Computed values

When La4OsSi5O18 in P1 is calculated with r2SCAN, the volume is 14.8 Å^3/atom.
We ran r2SCAN on hafnium fluoride (HfF4) in I4/mmm (no spin) and found that its volume is 13.2 Å^3/atom. Experiment gives HfF4 (C2/c) a volume of 11.89 Å³/atom (diffraction).
When tennantite (Cu12As4S13) is calculated with r2SCAN, the volume is 18.0 Å^3/atom. In experiments on Cu12As4S13 (I-43m), the volume is 18.24 Å³/atom (diffraction).
We ran r2SCAN on the lanthanum copper zinc antimonide La16Cu15ZnSb32 in I-42m and found that its volume is 25.2 Å^3/atom.
We ran r2SCAN+rVV10 on the palladium osmium selenide Pd8OsSe15 in R3 and found that its volume is 19.8 Å^3/atom.
When the iron gallium nitride Fe6Ga2N in P4/mmm is calculated with r2SCAN, the volume is 11.6 Å^3/atom.
We ran r2SCAN on the uranium zinc germanide UZnGe2 in P4/mmm and found that its volume is 19.0 Å^3/atom.
We ran rev-vdW-DF2 on the lithium terbium sulfide LiTbS2 in R-3m and found that its volume is 20.2 Å^3/atom.
When Ag2HgGeTe2S2 in Fmm2 (no spin) is calculated with r2SCAN, the volume is 27.7 Å^3/atom.
We ran r2SCAN on Mg6SiO8 in Fm-3m and found that its volume is 9.6 Å^3/atom.
When Pb3Bi2Te6 in R-3m is calculated with r2SCAN+rVV10, the volume is 34.7 Å^3/atom.
When Rh2FeSn in I4/mmm is calculated with r2SCAN, the volume is 14.9 Å^3/atom.
We ran r2SCAN+rVV10 on NiCrTe2 in P21/c and found that its volume is 22.2 Å^3/atom.
When the thorium ruthenium boride ThRu2B2 in Fddd is calculated with r2SCAN, the volume is 14.9 Å^3/atom.
We ran r2SCAN on the Ta-Ru compound TaRu in P4/mmm and found that its volume is 15.7 Å^3/atom. Measurements on it find a volume of 15.79 Å³/atom (diffraction).
When the titanium gallium antimonide Ti10Ga3Sb3 in P-62m is calculated with r2SCAN+rVV10, the volume is 17.4 Å^3/atom.
When CaNi2O3(O2) in Pmmn is calculated with r2SCAN, the volume is 12.8 Å^3/atom.
When the Rb-Na-Au compound Rb2NaAu2 in C2/c is calculated with r2SCAN, the volume is 35.3 Å^3/atom.
When RbSmGeSe4 in P2_12_12_1 is calculated with r2SCAN+rVV10, the volume is 29.8 Å^3/atom. As measured, it has a volume of 29.92 Å³/atom (298 K, diffraction).
We ran r2SCAN on sodium orthoplumbate (Na4PbO4) in P-1 and found that its volume is 15.4 Å^3/atom.
When the palladium platinum tin sulfide PdPt8Sn7S8 in P1 is calculated with r2SCAN, the volume is 19.3 Å^3/atom.
We ran r2SCANh on Y18Cu6SnSi5S42 in R3 and found that its volume is 20.3 Å^3/atom.
We ran r2SCAN on the Ti-Mo-Tc compound Ti3Mo2Tc3 in Immm and found that its volume is 15.0 Å^3/atom.
When the ruthenium indium boride Ru15InB24 in P3m1 is calculated with r2SCAN, the volume is 9.6 Å^3/atom.